Simulation summary

Within r2SCAN, La2Y2PSbBi2 (P2/m) (+1.2% biaxial strain in the (100) plane) is found to have an a-axis lattice constant of 7.699 Å, a length of lattice vector b of 4.491 Å, a c of 7.877 Å, a mass density of 6.667 g/cc, an average distance from each atom to its closest neighbor of 3.118 Å and a minimum distance from La to its nearest neighbors of 3.056 Å.

Within HSE06, GaBP2 (P3m1) is found to have an a-axis lattice constant of 3.505 Å, a c of 11.85 Å, a mass density of 3.753 g/cc, an average distance from each atom to its closest neighbor of 2.100 Å, a minimum distance from P to its nearest neighbors of 1.975 Å and a longest P bond length in the first coordination shell of 2.351 Å.

tetragonal MgAs2 (I4122, tetragonal) was studied in r2SCAN, where its a-axis lattice constant equals 7.937 Å, its c equals 4.597 Å, its mass density equals 3.994 g/cc, its average distance from each atom to its closest neighbor equals 2.529 Å, its minimum distance from Mg to its nearest neighbors equals 2.666 Å and its longest Mg bond length in the first coordination shell equals 2.666 Å.

Within HSE06, Ba2LaTaO6 (C2/m) (at 2.5 GPa) is found to have an a-axis lattice constant of 10.44 Å, a length of lattice vector b of 6.045 Å, a c of 6.121 Å, a mass density of 7.257 g/cc, an average distance from each atom to its closest neighbor of 2.164 Å and a minimum distance from La to its nearest neighbors of 2.367 Å.

tetragonal Lu2MoO6 (I-42m, tetragonal) was studied in HSE06, where its a-axis lattice constant equals 4.020 Å, its c equals 15.13 Å, its mass density equals 7.360 g/cc and its average distance from each atom to its closest neighbor equals 1.967 Å.

Within HSE06, Cd3SnSe4 (I-42m) is found to have an a-axis lattice constant of 6.309 Å, a c of 12.55 Å, a mass density of 5.133 g/cc, an average distance from each atom to its closest neighbor of 2.698 Å, a minimum distance from Sn to its nearest neighbors of 2.893 Å and a longest Sn bond length in the first coordination shell of 2.893 Å.

orthorhombic zirconium(IV) molybdate (Pmn21, orthorhombic) ((001) biaxial strain, ε = +1.6%) was studied in r2SCAN, where its a-axis lattice constant equals 6.003 Å, its length of lattice vector b equals 7.458 Å, its c equals 9.103 Å, its mass density equals 3.350 g/cc, its average distance from each atom to its closest neighbor equals 1.783 Å and its minimum distance from O to its nearest neighbors equals 1.689 Å. Experiment gives ZrMo2O8 (Pmn21) a = 5.879, b = 7.329, c = 9.13 Å (295 K, powder X-ray diffraction, on the paper's own axes). Experiment gives unstrained ZrMo2O8 (monoclinic, C2/c) a density of 4.771 g/cm³ (powder, X-ray density, X-ray diffraction).

V5Ni (Cmmm) (at 4.5 GPa) was studied in r2SCAN, where its a-axis lattice constant equals 2.977 Å, its length of lattice vector b equals 12.08 Å, its c equals 4.151 Å, its mass density equals 6.973 g/cc, its average distance from each atom to its closest neighbor equals 2.489 Å and its minimum distance from Ni to its nearest neighbors equals 2.488 Å.